Formula	Symmetry	System	measured	Functional	Cell volume per atom [A^3/atom]
rhombohedral MoAu3	R-3m	-	-	MACE-MPA-0 (machine-learned potential)	17
LaAuGa6	P4/mmm	at 15 GPa	-	TM	17
anatase-type ZrO2	-	P = 12 GPa	ZrO2 (P21/c) at ambient pressure: volume = 11.88 Å³/atom (diffraction)	N12	13
Ba2Cu3AgO4	C2/m	at 4.5 GPa	-	DFT (PBEsol)	16